{"compound": "HfO2", "space_group": "P42/nmc, #137", "experiment": "HfO2 (phase not stated): band gap = 5.6 eV (approximate, gate dielectric)", "method": "GGA-PBE", "theoretical bandgap [eV]": 4.65}
{"compound": "3C-Ag (110) surface", "system": "5.7 Å thick", "experiment": "bulk Ag (Fm-3m): band gap = 0 eV (a metal, no gap)", "method": "revPBE", "theoretical bandgap [eV]": 0.00}
{"compound": "ordered Mg0.25Cd0.25Zn0.5O", "space_group": "P2/m, #10", "method": "GGA-PBE", "theoretical bandgap [eV]": 0.57}
{"compound": "Ag5PS4ICl", "space_group": "Pm, #6", "method": "HSE06@PBE", "theoretical bandgap [eV]": 2.28}
{"compound": "Zn2PI", "space_group": "R3m", "system": "(11-20) surface, 8.1 Å film", "method": "HSE06@PBE", "theoretical bandgap [eV]": 2.86}
{"compound": "LaNbO4", "space_group": "I41/a", "experiment": "LaNbO4 (monoclinic fergusonite, C2/c): band gap = 4.35 eV (powder, UV-vis diffuse reflectance)", "method": "HSE06@PBE", "theoretical bandgap [eV]": 6.16}
{"compound": "BiSeI", "space_group": "Pnma, #62", "experiment": "band gap = 1.3 eV (experimental value quoted from Springer Materials)", "method": "r²SCAN", "theoretical bandgap [eV]": 1.88}
{"compound": "ZnGeN2 (010) surface", "space_group": "P21/c, #14", "system": "15.9 Å thick", "experiment": "bulk ZnGeN2 (Pna21): band gap = 3.4 eV (photoluminescence)", "method": "HSE06@PBE", "theoretical bandgap [eV]": 2.85}
{"compound": "Y4LaN5 (11-20) surface", "space_group": "R-3m, #166", "system": "3.5 Å thick", "method": "HSE06+D3(BJ)-ATM", "theoretical bandgap [eV]": 1.44}
{"compound": "AlB2-type YB2", "space_group": "P6/mmm, #191", "experiment": "band gap = 0 eV (metallic, no gap)", "method": "vdW-DF-C09", "theoretical bandgap [eV]": 0.00}
{"compound": "V2CO2", "space_group": "I-4m2, #119", "system": "free-standing 2D crystal, number of layers: 1", "method": "LDA", "theoretical bandgap [eV]": 0.00}
{"compound": "SnSi2Ge3", "space_group": "I-4m2", "system": "(100) surface, 8.2 Å film, hydrogen-capped", "method": "LDA", "theoretical bandgap [eV]": 0.91}